Simulation summary

monoclinic ordered Al$_{0.5}$In$_{0.5}$P$_{0.25}$As$_{0.75}$ (C2/m), +3.6% biaxial strain in the (001) plane / DFT (PBEsol) / density of states within about 0.2 eV of the Fermi level: 0.411 states/eV per atom / energy relative to the unstrained cell: 21.17 meV/atom / mean in-plane stress, positive in tension: 4.594 GPa
LiCaRuGa3 (R3m), -1.5% biaxial strain in the (0001) plane / HSE06 hybrid DFT / density of states within about 0.2 eV of the Fermi level: 0.439 states/eV per atom / energy relative to the unstrained cell: 3.600 meV/atom / mean in-plane stress, positive in tension: -2.312 GPa
monoclinic Bi$_2$ScS$_4$Br (C2/m) / DD-PBE0+SOC / computed smallest direct gap: 2.253 eV
cubic TaSc$_3$O (Pm$\bar{3}$m) / r2SCAN meta-GGA / energy of formation: -1.11 eV/atom
Ni4W (I4/m) / HSE06 hybrid DFT / density of states within about 0.2 eV of the Fermi level: 0.515 states/eV per atom
orthorhombic NiMgO$_2$ (Pmmm), -4.5% uniaxial strain along [001], other dimensions held / mBJ / computed band gap: 4.54 eV
RhSi2 (Fm-3m) / HISS (remark: without LO-TO splitting) / top optical phonon: 300 cm-1
monoclinic SnSrAs (P2$_1$/m) / vdW-DF2 / density of states within about 0.4 eV of the Fermi level: 0.500 states/eV per atom
Ag2InGaTe4 (I-42m) / PET-OMat-S (machine-learned potential) / shear modulus (Hill average): 14.26 GPa / Young's modulus (Hill average): 37.96 GPa / elastic constant C11: 48.69 GPa / elastic constant C12: 32.49 GPa / elastic constant C13: 31.27 GPa / elastic constant C33: 50.36 GPa
trigonal Ti$_2$WS$_5$Te (P3m1) / r2SCAN+D3(BJ) / net moment: 0.01 μB/atom
CoNi3Cu2Sn2 (Fmmm), at 6 GPa / SevenNet-0 (machine-learned potential) / lowest optical phonon at the zone centre (negative if imaginary): 46.54 cm⁻¹
rhombohedral Ge$_2$S$_3$ (R$\bar{3}$), -2% uniaxial strain along [0001] / r2SCAN+rVV10 (remark: without LO-TO splitting) / top optical phonon: 311 cm-1
rhombohedral In$_5$N$_2$P$_3$ (R3m) / DFT (PBEsol) / computed band gap: 0.00 eV
monoclinic Ga$_2$Ni$_2$Si (C2/m) / SevenNet-0 (machine-learned potential) / volume: 13.4 Å³/atom
Cd3HgZn3Se7 (R3m) / PET-MAD-S 1.6 (machine-learned potential) / shear modulus (Hill average): 19.38 GPa / Young's modulus (Hill average): 51.69 GPa / elastic constant C11: 79.23 GPa / elastic constant C12: 36.80 GPa / elastic constant C13: 34.77 GPa / elastic constant C33: 97.08 GPa
B3N2P (I-4m2), at 12 GPa / r2SCAN meta-GGA / lowest optical phonon at the zone centre (negative if imaginary): 370.2 cm⁻¹
hexagonal AlAuCu$_6$ (P$\bar{6}$m2) / rMS-RPBEl / energy of formation: -0.13 eV/atom
monoclinic CaClI (C2/m) / rVV10 / shear modulus (Hill average): 6.25 GPa / Young's modulus (Hill average): 16.74 GPa / Poisson's ratio (Hill average): 0.340
tetragonal ordered Hf$_{0.5}$Zr$_{0.5}$VSi (I4mm) / PET-MAD-S 1.6 (machine-learned potential) / lowest optical phonon at the zone centre (negative if imaginary): 128.3 cm⁻¹
W (Pm-3n), -1.5% biaxial strain in the (001) plane / mBEEF / volume: 15.3 Å³/atom; vs lab value: unstrained W (Pm-3n): volume 16.42 Å³/atom (diffraction)
trigonal Ag$_2$TeI$_6$ (P$\bar{3}$1m) / rVV10 / shear modulus (Hill average): 5.87 GPa / Young's modulus (Hill average): 15.95 GPa / elastic constant C11: 34.51 GPa / elastic constant C12: 15.19 GPa / elastic constant C13: 12.16 GPa
rhombohedral ordered Rb$_2$Se$_{0.5}$Te$_{0.5}$ (R$\bar{3}$m), -1.2% biaxial strain in the (11-20) plane / DFT-LDA / energy relative to the unstrained cell: 0.941 meV/atom / mean in-plane stress, positive in tension: -0.294 GPa
monoclinic Ti$_2$La$_2$O$_7$ (C2/m) / OFR2 / computed band gap: 4.20 eV; vs lab value: Ti2La2O7 (P21): optical gap 4.0 eV
RbPN2 (Fd-3m) / DFT (PBEsol) / mean electron mass: 0.44 m_e